Compound, Symmetry, System, Functional, Remark, Result, experiment
CoNi3Si8, Cmmm, +3% biaxial strain in the (001) plane, DFT-r2SCAN, -, density of states within about 0.4 eV of the Fermi level 0.220 states/eV per atom, -
Rb2CaH4, "I4/mmm, no. 139", -, WC, -, volume 20.6 Å³ per atom, volume = 21.57 Å³/atom (diffraction)
TaSbV2O10, "P4, no. 75", -, DFT-PBEsol, -, density 5.279 g/cm³; mean distance to the nearest neighbour 1.764 Å; lattice constant a 6.736 Å; lattice constant c 3.914 Å; mean distance from the Sb site to its 6 nearest neighbours 1.984 Å, -
SnGeSb2Te5, P1, P1 order with 44% unlike pairs, DFT-PBEsol, -, volume 30.9 Å³ per atom, -
Fe3Co, "Cmmm, no. 65", "+1.5% uniaxial strain along [001], other dimensions held", DFT (LDA), -, mean distance to the nearest neighbour 2.383 Å; shortest distance from Co to its first shell of neighbours 2.383 Å; longest distance from Co to its first shell of neighbours 2.403 Å, -
Ni3Fe, "R-3m, no. 166", -, vdW-DF, doubtful: it includes the strain energy of another functional's geometry, formation energy 0.04 eV per atom, -
Ta3CN2, "Amm2, no. 38", -3.6% biaxial strain in the (001) plane, PET-OMat-S (machine-learned potential), -, volume 11.2 Å³ per atom, -
baddeleyite titanium dioxide, -, -, DFT-PBEsol, -, shortest distance from Ti to another atom 1.871 Å, -
NbBr4 (niobium tetrabromide), "C2/m, no. 12", +3% biaxial strain in the (100) plane, rev-vdW-DF2, -, volume 29.7 Å³ per atom, "unstrained NbBr4 (C2/m): volume = 28.93 Å³/atom (298 K, diffraction)"
In2Al3P2As3, R3m, at 2 GPa, HSE06+D3(BJ), -, calculated smallest direct gap 1.797 eV, -
Ni4Si3Ge, "Pm, no. 6", -2.4% biaxial strain in the (010) plane, DFT (LDA), -, calculated band gap 0.00 eV, -
CrVO3, "R3c, no. 161", -, rev-vdW-DF2, -, net magnetic moment 1.00 μB per atom, -
LiMnO2 (lithium manganese(III) oxide), "Fddd, no. 70", -1.5% biaxial strain in the (001) plane, DFT-PBEsol, -, "hole mass (harmonic mean over directions) 2.047 m_e; largest spin moment on one atom 3.411 μB; energy relative to the unstrained cell 3.910 meV/atom; mean in-plane stress, positive in tension -4.520 GPa", "unstrained LiMnO2 (Pmmn): ordered moment = 3.69 μB (for Mn, 11 K, neutron powder diffraction)"
YInN2, "P4/mmm, no. 123", at 3 GPa, DFT-PBE, -, elastic constant C44 105.9 GPa, -
CdTiO3 (cadmium titanate), "R3c, no. 161", -, GW (G₀W₀@PBE), -, calculated smallest direct gap 3.721 eV, "CdTiO3 (Pnma): band gap = 2.8 eV (powder, diffuse reflectance)"
collapsed tetragonal LaFe2As2, "I4/mmm, no. 139", -, WC, -, formation energy -0.72 eV per atom, -
Pr2CuS4, "I4/mmm, no. 139", at 1 GPa, DFT-PBEsol, -, change in volume -1.109 %, -
MgGeO2, "P3m1, no. 156", -, HSE06@PBE, -, calculated band gap 2.53 eV, -
Ru4GeSi3, P21, at 10 GPa, DFT-PBE, -, calculated smallest direct gap 0.255 eV, -
NiCdGa4Bi4, "C222, no. 21", at 3 GPa, DFT-PBEsol, -, longest distance from Ni to its first shell of neighbours 2.746 Å; change in volume -4.849 %, -
FeB-type hafnium monosilicide, -, "+2% uniaxial strain along [100], other dimensions held", rev-vdW-DF2, -, "density of states within about 0.2 eV of the Fermi level 0.219 states/eV per atom; energy relative to the unstrained cell 5.004 meV/atom; uniaxial stress, positive in tension 4.644 GPa", -
GaAlSb2, "Cm, no. 8", +1.2% uniaxial strain along [100], DFT-PBEsol, -, lattice constant a 14.57 Å; lattice constant b 4.338 Å; lattice constant c 15.00 Å; density 4.846 g/cm³; mean distance to the nearest neighbour 2.658 Å; shortest distance from Ga to its first shell of neighbours 2.652 Å, -
AlGa3N4, "Pm, no. 6", -, DFT-PBEsol, -, energy relative to the Cm order with 42% unlike pairs -0.442 meV/atom, -
AgNa7O4, R-3m, -, MACE-MPA-0 (machine-learned potential), -, lowest optical phonon at the zone centre (negative if imaginary) -104.2 cm⁻¹, -
GeSi4C4Sn, "P3m1, no. 156", -, SevenNet-0 (machine-learned potential), -, volume 13.4 Å³ per atom, -
gray selenium (Se), -, +2% biaxial strain in the (0001) plane, r2SCAN+D3(BJ), -, "energy relative to the unstrained cell 0.211 meV/atom; mean in-plane stress, positive in tension 0.393 GPa", -
BaPbHf2O6, "P4/mmm, no. 123", -, DFT-PBEsol, doubtful, hole mass (harmonic mean over directions) 1.512 m_e, -
TaNbN2, "Pmm2, no. 25", -, MACE-MPA-0 (machine-learned potential), -, bulk modulus 410 GPa, -
In2TeSe, "R3m, no. 160", -, PET-OMat-S+D3(BJ) (machine-learned potential), -, shear modulus (Hill average) 12.85 GPa; Young's modulus (Hill average) 33.16 GPa; elastic constant C11 55.46 GPa; elastic constant C12 19.84 GPa; elastic constant C13 14.36 GPa; elastic constant C33 36.19 GPa, -
tetragonal BaTiO3, P4mm, -, rigid-ion Morse (force field), doubtful, lowest optical phonon at the zone centre (negative if imaginary) 191.7 cm⁻¹, -
pyrite-type MgTe2, Pa-3, -0.75% biaxial strain in the (111) plane, DFT (LDA), -, volume 27.7 Å³ per atom, unstrained MgTe2 (Pa-3): volume = 28.89 Å³/atom (diffraction)
CrNiAs, P-62m, "-3.6% biaxial strain in the (0001) plane, other dimensions held", DFT-PBE, -, calculated band gap 0.00 eV, -